Simulation summary

According to DFT (LDA), MgHg₂S₃ (Cc, #9) (remark: doubtful: it includes the strain energy of another functional's geometry) has an energy relative to the Imm2 order of 0.313 meV/atom.
At the DFT (PBEsol) level, Fe₇Co₃PdNi₃ (P4mm, #99) (strained +3.6% in shear between [001] and [100]) shows a net magnetic moment of 1.83 μB per atom.
At the AM05 level, ferrous telluride (FeTe) (Fm3̄m, #225) (keeping the GaTe lattice) shows a net magnetic moment of 1.67 μB per atom.
According to SevenNet-0 (machine-learned potential), Mg6SnAl (P4/mmm) (+0.5% biaxial strain in the (100) plane) has an energy relative to the unstrained cell of 0.177 meV/atom and a mean in-plane stress, positive in tension of 0.257 GPa.
At the BEEF-vdW level, La2Cu2O5 (Pbam) (-1.2% biaxial strain in the (001) plane) shows a density of states within about 0.4 eV of the Fermi level of 0.245 states/eV per atom.
At the DFT (r2SCAN) level, Ni3In2Sn3 (R-3m) (remark: doubtful: the k-mesh, or the interpolation on it, may be too coarse) shows a mean distance to the nearest neighbour of 2.791 Å, a lattice constant a of 6.540 Å and a lattice constant c of 12.33 Å.
According to DFT (r2SCAN), PbCa3O4 (Pm-3m) has a formation energy of -2.66 eV per atom.
At the DFT (PBEsol) level, Li₃NbS₂Se₂ (Cmm2, #35) (biaxial ε∥ = +0.8%, (100) plane) shows a volume of 28.7 Å³ per atom.
According to r2SCAN+rVV10, W₃S₂Se₂Te₂ (P3m1, #156) (at 1.5 GPa) has a mean electron effective mass of 0.55 electron masses.
At the SG4 level, CaPbTe₂ (P4/mmm, #123) shows a mean electron effective mass of 0.12 electron masses.
At the DFT (PBEsol) level, WCrNi₆ (Pmm2, #25) (uniaxial [010] strain of -1%) shows a lattice constant a of 4.116 Å, a lattice constant b of 4.898 Å, a lattice constant c of 4.363 Å, a density of 11.10 g/cm³, a mean distance to the nearest neighbour of 2.423 Å and a shortest distance from Cr to its first shell of neighbours of 2.450 Å.
According to hybrid DFT (HSE06), delafossite LaCuO₂ (biaxial ε∥ = -0.8%, (101̄0) plane) has a volume of 17.9 Å³ per atom. When unstrained LaCuO2 (R-3m) is measured, the volume is 18.10 Å³/atom (diffraction).